Calculated properties

| formula | space group | system | theory | remark | result | measured |
|---|---|---|---|---|---|---|
| Al1 Cd1 Ga1 Na2 S8 Zn3 | P1 | using the Ag2CdZn3AlGaS8 cell parameters | DFT (PBEsol) | without LO-TO splitting | top optical phonon 465 cm⁻¹ | - |
| BaPdAg2 intermetallic | R-3m | - | DFT (PBEsol) | - | density of states within about 0.2 eV of the Fermi level 0.443 states/eV per atom; mean Fermi velocity 5.964 10⁵ m/s; shear modulus (Hill average) 17.83 GPa; Young's modulus (Hill average) 47.94 GPa; elastic constant C11 117.4 GPa; elastic constant C12 51.85 GPa | - |
| Sr2Ag intermetallic | Pnnm | - | PET-OMat-S (machine-learned potential) | - | lowest optical phonon at the zone centre (negative if imaginary) 42.30 cm⁻¹ | - |
| barium yttrium zinc selenide (BaY2ZnSe5) | I4/mcm | - | DFT (PBEsol) | - | lowest optical phonon at the zone centre (negative if imaginary) 57.13 cm⁻¹ | - |
| Hf2 O8 Si1 Ti1 | I-4m2 | - | DFT (r2SCAN) | - | mean lattice thermal conductivity at 300 K 5.173 W/(m K); lattice thermal conductivity across the c axis at 300 K 5.111 W/(m K); lattice thermal conductivity along the c axis at 300 K 5.297 W/(m K); mean lattice thermal conductivity at 300 K with a single isotope of each element 5.186 W/(m K) | - |
| O6 Se2 Sn1 | P21/c | - | DFT (r2SCAN) | - | lattice constant a 4.809 Å; lattice constant b 8.593 Å; lattice constant c 7.032 Å; density 4.573 g/cm³; mean distance to the nearest neighbour 1.743 Å; β of the conventional cell 111.4 ° | a = 4.784, b = 8.529, c = 6.943 Å (single crystal, single-crystal X-ray diffraction, on the paper's own axes), density 4.68 g/cm³ (β, monoclinic, single crystal, calculated from X-ray cell) |
| platinum silver boride (Pt2AgB) | Cmmm | - | DFT (PBEsol) | - | volume 14.3 Å³ per atom | - |
| cesium gold copper arsenide (Cs4AuCuAs2) | C2/m | at a pressure of 4 GPa | hybrid DFT (HSE06) | - | calculated band gap 1.33 eV | - |
| B1 Be2 F2 K1 O3 | R32 | -0.75% isotropic strain within the (10-10) plane | r2SCAN+D3(BJ) | - | mean electronic relative permittivity 2.157; long-wavelength refractive index (mean over directions) 1.468 | unstrained B1 Be2 F2 K1 O3 (R32): refractive index 1.406 (single crystal, at 589.3 nm, along c, oil immersion) |
| titanium telluride (Ti2Te3) | R-3m | - | PBEsol+SOC | - | net moment 0.33 μB per atom | - |
| InScAl3N5 | R3m | +2.4% uniaxial strain along [0001] | DFT (LDA) | - | energy relative to the unstrained cell 6.977 meV/atom; uniaxial stress, positive in tension 7.871 GPa | - |
| Mg2CoCu3 intermetallic | R-3m | - | HISS | - | volume 13.9 Å³ per atom | - |